Calculated properties

r2SCAN predicts that SnCu3 in Cmcm has a modulus of elasticity in shear of 48 GPa and a Young modulus of 127 GPa. Experiment gives it a shear modulus of 46.7 GPa (by the pulse-echo method) and a Young's modulus of 123.2 GPa (by the pulse-echo method).

r2SCAN gives IrTa8 in R-3 a modulus of elasticity in shear of 72 GPa and a Young modulus of 194 GPa.

r2SCAN gives GaCo5Mn6 in Cm a modulus of elasticity in shear of 103 GPa and a Young modulus of 254 GPa.

r2SCAN gives WAl6Lu17O36 in P1 a modulus of elasticity in shear of 78 GPa and a Young modulus of 204 GPa.

r2SCAN+rVV10 gives CoV2Ti2 in I4/mmm a modulus of elasticity in shear of 65 GPa and a Young modulus of 173 GPa.

PBEsol gives TiNi3Al2 in P-3m1 a modulus of elasticity in shear of 74 GPa and a Young modulus of 195 GPa.

r2SCAN gives Sn3Hg8Ba3 in C2/m a modulus of elasticity in shear of 12 GPa and a Young modulus of 31 GPa.

PBEsol predicts that Ta4C2N in R-3m has a modulus of elasticity in shear of 168 GPa and a Young modulus of 425 GPa.

r2SCAN+rVV10 gives Ba2SiTe4 in P21/m a modulus of elasticity in shear of 12 GPa and a Young modulus of 31 GPa.

r2SCAN predicts that GaCu2BSe4 in I-4 has a modulus of elasticity in shear of 40 GPa and a Young modulus of 104 GPa.

r2SCAN+rVV10 predicts that chalcopyrite CuAlSe2 in I-42d has a modulus of elasticity in shear of 31 GPa and a Young modulus of 82 GPa.

r2SCAN+rVV10 predicts that wurtzite InSb in P63mc has a modulus of elasticity in shear of 22 GPa and a Young modulus of 57 GPa. Measurements on InSb (F-43m) find a shear modulus of 22.1 GPa (isotropic average of measured elastic constants). Measurements on InSb (zincblende, F-43m) find a Young's modulus of 61.9 GPa (isotropic polycrystal average).

r2SCAN+rVV10 gives CdAg2SiS4 in I-4 a modulus of elasticity in shear of 13 GPa and a Young modulus of 37 GPa.

r2SCAN gives C14 Os2Ce a modulus of elasticity in shear of 27 GPa and a Young modulus of 77 GPa.

r2SCAN+rVV10 gives Fe2YSiC in Cmcm a modulus of elasticity in shear of 84 GPa and a Young modulus of 211 GPa.

r2SCAN predicts that Nb2HfB4 in Immm has a modulus of elasticity in shear of 225 GPa and a Young modulus of 529 GPa.